Within PBEsol, VPd [P4/mmm, No. 123] is found to have a volume per atom of 13.6 Å3/atom. Within MS-PBEl, Hf3C2N [I4/mmm] is found to have a volume per atom of 12.1 Å3/atom. Within r2SCAN, Sc4Fe3RuIn4 [Imm2, No. 44] (remark: doubtful: the cell isn't fully relaxed) is found to have a volume per atom of 18.4 Å3/atom. Measurements on Zn2GeO4 (R-3) find a volume of 13.41 Å³/atom (diffraction). Within SOGGA11, zinc orthogermanate [I-42d, No. 122] is found to have a volume per atom of 12.8 Å3/atom. Rb2PbCd2Se4 [C2/m, No. 12] (+1% strain applied along the [010] axis) was studied in PBEsol, where its volume per atom equals 30.5 Å3/atom. Within MS-B86bl, Ba2ZrFeO6 [Fm-3m, No. 225] (remark: doubtful) is found to have a volume per atom of 13.2 Å3/atom. Within LDA, Hg3As2Cl2 [P-1, No. 2] is found to have a volume per atom of 26.6 Å3/atom. Within r2SCAN, KLuO2 [P6_3/mmc, No. 194] is found to have a volume per atom of 15.3 Å3/atom. Within r2SCAN, Sn4Ge3Si3 [R3m] is found to have a volume per atom of 26.6 Å3/atom. Cs2AgRhCl6 [P-3m1] (-2% biaxial strain in the (10-10) plane) was studied in PET-OMAD-S (machine-learned potential), where its volume per atom equals 27.5 Å3/atom. Within r2SCAN+D3(BJ)-ATM, beryllium monosulfide [P4_2/mnm, No. 136] is found to have a volume per atom of 14.9 Å3/atom. Within PBEsol, CaScTeSe [R3m, No. 160] is found to have a volume per atom of 24.5 Å3/atom. TaVSn2 [I4mm, No. 107] (pressurized to 3 GPa) was studied in HSE06, where its volume per atom equals 20.1 Å3/atom. Within r2SCAN, Ag3Tl3Te4Se2 [C2/m, No. 12] is found to have a volume per atom of 26.8 Å3/atom. BeMgSe2 [P-4m2, No. 115] was studied in r2SCAN, where its volume per atom equals 21.5 Å3/atom. BaCuSb [P-6m2, No. 187] was studied in PET-OMAD-S (machine-learned potential), where its volume per atom equals 28.2 Å3/atom. Within optB88-vdW, Nb2Sn [Fmmm, No. 69] is found to have a volume per atom of 19.7 Å3/atom. BeCN2 [I-4m2, No. 119] was studied in r2SCAN, where its volume per atom equals 9.5 Å3/atom. Experiment gives unstrained LaNbO4 (C2/c) a volume of 13.85 Å³/atom (diffraction). fergusonite lanthanum orthoniobate [C2/c, No. 15] (+1.6% strain applied along the [001] axis) was studied in r2SCAN, where its volume per atom equals 14.1 Å3/atom. MgCd5Te6 [C222, No. 21] was studied in PBEsol+D3(BJ), where its volume per atom equals 33.4 Å3/atom. Measurements on PtPb (P63/mmc) find a volume of 21.49 Å³/atom (diffraction). Within LDA, PtPb [P6_3/mmc, No. 194] is found to have a volume per atom of 21.4 Å3/atom. Within r2SCAN, Si4As7N [R3, No. 146] is found to have a volume per atom of 17.0 Å3/atom. Within GFN1-xTB (tight binding), In2Ga2AsP3 [P3m1] is found to have a volume per atom of 24.2 Å3/atom. η-trimanganese dinitride (-1.6% strain applied along the [001] axis) was studied in HSE06, where its volume per atom equals 11.1 Å3/atom. AuPd [I4_1/amd, No. 141] was studied in LAK, where its volume per atom equals 17.7 Å3/atom. Mo3Cu [P2/m, No. 10] was studied in HSE06, where its volume per atom equals 14.7 Å3/atom. Within PET-MAD-S 1.6 (machine-learned potential), RbRaF6 [Pm-3, No. 200] is found to have a volume per atom of 15.6 Å3/atom. Within PET-OMAD-S (machine-learned potential), MgZn2SSe2 [I-4m2, No. 119] (+2% biaxial strain parallel to (100)) is found to have a volume per atom of 23.0 Å3/atom. Within HSE06, BaSnS3 [R-3c] is found to have a volume per atom of 25.1 Å3/atom. MgAg2SnSSe3 [Cm, No. 8] was studied in BEEF-vdW, where its volume per atom equals 27.9 Å3/atom. Within optB86b-vdW, In2CuO4 [I4/mmm, No. 139] is found to have a volume per atom of 11.7 Å3/atom. Within r2SCAN, Ba2N2Br [C2/c, No. 15] (-1.6% strain applied along the [100] axis) is found to have a volume per atom of 24.9 Å3/atom.